DFT results

DFT-r2SCAN predicts that a neutral O vacancy ($\mathrm{V_{O}}$) (3-fold site) in YWO$_4$ (space group Cmmm) (24-atom cell) has a largest shift of a host atom of 0.375 Å.
vdW-DF-C09 predicts that BaCoO$_3$(100) surface (space group Cmcm) (8.5 Å film) has a magnetic moment of 0.39 μB/atom.
DFT-PBEsol predicts that As substituting for Si in Co3Al3Si (space group R-3m) (1 in 4) has a density of states within about 0.4 eV of the Fermi level of 0.588 states/eV per atom, a spin polarisation near the Fermi level of -1.95 % and a largest spin moment on one atom of 0.266 μB.
DFT-r2SCAN predicts that Cr replacing vanadium ($\mathrm{Cr_{V}}$) in dreyerite (BiVO$_4$) (1 in 6) has a net spin moment of the cell of 1 μB and a largest spin moment on one atom of 0.806 μB.
DFT-r2SCAN gives a neutral Al vacancy ($\mathrm{V_{Al}}$) in Pd$_5$Au$_2$Al (space group I4/mmm) (32-atom cell) a mean outward shift of the defect site's first shell of neighbours of 0.003 Å and a largest shift of a host atom of 0.022 Å.
HISS predicts that a two-dimensional crystal of HfZrS$_2$Se$_2$ (space group P2$_1$/m) (4 layers) (remark: doubtful: the k-points may have missed a band edge, or a crossing of bands) has a calculated band gap of 1.74 eV.
DFT-r2SCAN gives Zr$_3$CN (space group R3m) a lattice constant a of 3.313 Å and a lattice constant c of 23.86 Å.
BEEF-vdW gives a neutral vacant W site (Vac_W) (5-fold site) in triclinic W2CrTeO12 (space group P1) (32-atom cell) a net spin moment of the cell of 6 μB and a largest spin moment on one atom of 1.417 μB.
HSE12s gives Si replacing Ge ($\mathrm{Si_{Ge}}$) in SrMg$_6$Ge$_2$ (space group P4/mmm) (1 in 8) a density of states within about 0.4 eV of the Fermi level of 0.294 states/eV per atom.
DFT-PBEsol predicts that a neutral Ga vacancy ($\mathrm{V_{Ga}}$) (14-fold site) in Lu$_5$Ga$_3$O (space group Fmmm) (36-atom cell) has a density of states within about 0.4 eV of the Fermi level of 0.652 states/eV per atom.
r2SCAN+rVV10 predicts that a two-dimensional crystal of brucite-type H$_2$CoO$_2$ (2 layers) has a height between the outermost atoms of 8.592 Å and a mean spacing of the layers of 4.550 Å.
vdW-DF3-opt2 predicts that a neutral La-on-Sn antisite defect ($\mathrm{La_{Sn}}$) in La$_2$SnGe$_2$ (space group P4/mbm) (30-atom cell) has a density of states within about 0.4 eV of the Fermi level of 0.536 states/eV per atom.
DFT-HSE06 gives TaPd$_2$ (space group I4/mmm) (remark: doubtful: it includes the strain energy of another functional's geometry) a formation energy of -0.60 eV/atom.
DFT-r2SCAN predicts that HfPdNiAl(11$\bar{2}$0) surface (space group P$\bar{6}$m2) (10.4 Å film) has a mean distance to the nearest neighbour of 2.511 Å, a distance between the film's outermost nuclei of 8.370 Å and a shortest distance between two atoms of 2.405 Å.
DFT-HSE06 gives a neutral Zr interstitial in Na2MnZrSe4 (space group P2/m) (32-atom cell) (remark: not the ground state; doubtful: differences from other cells or methods may come from unequal k-meshes, smearings or other settings) a calculated widest gap near the Fermi level of 0.220 eV, a calculated gap between filled and empty levels of 0.220 eV, a net spin moment of the cell of 18 μB and a largest spin moment on one atom of 4.504 μB.
DFT (LDA) predicts that La$_3$Cu(110) surface (space group P4/mmm) (12.8 Å film) has a work function of 2.99 eV.
MS-PBEl gives PtPdV$_6$Ge$_4$ (space group Pm) a density of states within about 0.4 eV of the Fermi level of 0.672 states/eV per atom.
DFT-r2SCAN predicts that Sc$_6$O$_5$ (space group C2/m) has a density of states within about 0.4 eV of the Fermi level of 0.487 states/eV per atom.
In experiments on YTaO4 (C2/c), the optical gap is 5.0 eV (single crystal, absorption edge from Tauc plots of polarized transmittance). DFT-HSE06 predicts that M-YTaO4 (space group C2/c) has a calculated widest gap near the Fermi level of 5.737 eV and a calculated gap between filled and empty levels of 5.737 eV.
DFT-HSE06 gives a neutral Si interstitial in Y2Ru3RhSi4 (space group P-4m2) (30-atom cell) a density of states within about 0.4 eV of the Fermi level of 0.308 states/eV per atom.
DFT-PBEsol predicts that Hf replacing vanadium ($\mathrm{Hf_{V}}$) in Nb$_2$VPt (space group P4$_2$/mmc) (1 in 8) (remark: doubtful) has a lattice constant a of 5.065 Å, a lattice constant c of 5.021 Å, a mean distance from the doped site to its 14 nearest neighbours of 2.988 Å and a change in volume per atom of 1.466 %.
EAM (force field) predicts that NiPd$_2$Fe (space group P4/mmm) has a volume of 13.3 Å³/atom.
HLE17 predicts that Ge3Sb2Se3Te3 (space group P1) (remark: doubtful: the average over energy may be far from the value at the Fermi level itself, and can even change the other way) has a density of states within about 0.4 eV of the Fermi level of 0.286 states/eV per atom.
DFT-r2SCAN predicts that a neutral Ba self-interstitial ($\mathrm{Ba_{i}}$) in Ba$_6$HfO$_8$ (space group Fm$\bar{3}$m) (30-atom cell, from the pure elements) has a formation energy of 1.23 eV.